First-principles data

Task: estimate the r²SCAN+rVV10 result for the (221) surface of tetragonal ScZr2Sb (space group #131).
Answer: work function 3.5 eV

Q: What does r²SCAN give for orthorhombic Cs2AgTaSe4 (space group #70)?
A: The static permittivity that screens a point charge is 6.8.

Q: What does G0W0@r²SCAN give for ilmenite-type MgSnO3 (space group #148) (start: r²SCAN)?
A: The least direct gap by G0W0 from r2SCAN is 5.59 eV and the excess of the least direct gap over the band gap by G0W0 from r2SCAN is 0.21 eV.

Task: estimate the r²SCAN+rVV10 result for a neutral nitrogen vacancy in rhombohedral Pr2N (space group #166) (nitrogen-rich environment).
Answer: formation energy 3.7 eV

Task: estimate the r²SCAN result for orthorhombic Fe2Pt3Al (space group #65).
Answer: formation energy -0.6 eV per atom

Q: What does r²SCAN+U give for tetragonal LiNiNbO4 (space group #91)?
A: The theoretical least direct gap is 3.58 eV.

Q: What does PBEsol give for the (111) surface of VNi2Ir (space group P4/mmm) (no spin)?
A: The work function is 5.3 eV.

Task: estimate the r²SCAN result for the (001) surface of orthorhombic Ti2NbAl (space group #63) (remark: on (001), with the saddle 0.62 eV below the gas).
Answer: barrier to splitting gaseous NH3 in r2SCAN 0.00 eV

Q: What does r²SCAN give for L11 AgSbTe2?
A: The shear modulus is 20 GPa and the Young's modulus is 53 GPa.

Q: What does r²SCAN give for orthorhombic YFe6Al6 (space group #71) (remark: the magnetic order is undecided)?
A: The largest atomic moment is 2.38 μB, the magnetisation is 0.78 T, the size of the spin polarisation at Fermi level is 5 % and the lead of parallel spins over the best other order is 4 meV per magnetic atom.

Q: What does RPBE give for the (111) surface of face-centered cubic Co?
A: The adsorption energy of O by RPBE is 0.025 eV.

Q: What does r²SCAN give for Nb as a dilute alloying solute in trigonal HfZr3N2 (space group #164)?
A: The heat of solution of Nb is 0.48 eV, the heat of solution of Nb at saturation is 0.48 eV and the change of volume by one atom of Nb is -3.6 Å³.

Task: estimate the r²SCAN result for orthorhombic TaNbW (space group #42).
Answer: surface energy of the lowest termination of the easiest face 2.36 J/m² and work function of the lowest termination of the easiest face 4.73 eV

Q: What does r²SCAN give for NdCo2Ga3 (space group Cmcm) (remark: 4f levels left out)?
A: The theoretical band gap is 0.0 eV.

Task: estimate the r²SCAN result for orthorhombic HfSnO4 (space group #65).
Answer: density 8.09 g/cm³, energy above competing phases 28 meV/atom and cohesive energy 6.30 eV/atom

Task: estimate the r²SCAN+rVV10 result for orthorhombic Cs2Pd3S4 (space group #69).
Answer: net magnetic moment 0.0 μB per atom

Task: estimate the PBEsol result for tetragonal HgZnTe2 (space group #115).
Answer: mean surface energy of the equilibrium shape 0.243 J/m², share of the equilibrium shape on its main form of face 55 %, flatness of the equilibrium shape 1.13, elongation of the equilibrium shape 1, sphericity of the equilibrium shape 0.93 and formation energy of a 5 nm particle -0.201 eV per atom

Task: estimate the r²SCAN+rVV10 result for tetragonal Er4GeSe3 (space group #139).
Answer: formation energy -1.9 eV per atom

Q: What does HSE06 give for M-type GdTaO4 (space group #15)?
A: The volume is 13 Å³ per atom.
In the lab, GdTaO4 (P2/c) shows a volume of 12.61 Å³/atom (diffraction).

Q: What does band alignment in G0W0 (on r²SCAN's bands) give for the (100) surface of monoclinic Ba2Bi2O5 (space group #14)?
A: The ionisation energy by G0W0 is 5.78 eV, the electron affinity by G0W0 is 2.57 eV, the barrier for holes from GaAs by G0W0 at the most stable face is 0.05 eV, the limiting barrier from GaAs by G0W0 is 0.05 eV and the barrier for electrons from GaAs by G0W0 at the most stable face is 1.60 eV.

Task: estimate the r²SCAN result for the sulfur interstitial in cubic Fe21Al2B6 (space group #225).
Answer: binding energy of one added S atom -1.17 eV, volume that one added S atom takes up 11.4 Å³ and change of the cell's net moment with one S atom added 0.38 μB

Task: estimate the r²SCAN+U result for Li7W5O16 (space group P1).
Answer: formation energy -2.2 eV per atom

Task: estimate the r²SCAN+U result for cubic Fe2GeO4 (space group #227).
Answer: free energy of adsorbed OH 0.37 eV, overpotential of oxygen evolution 0.59 V and free energy of the step from OH to O 1.82 eV

Q: What does r²SCAN+rVV10 give for monoclinic PbGeS3 (space group #14)?
A: The formation energy is -0.5 eV per atom.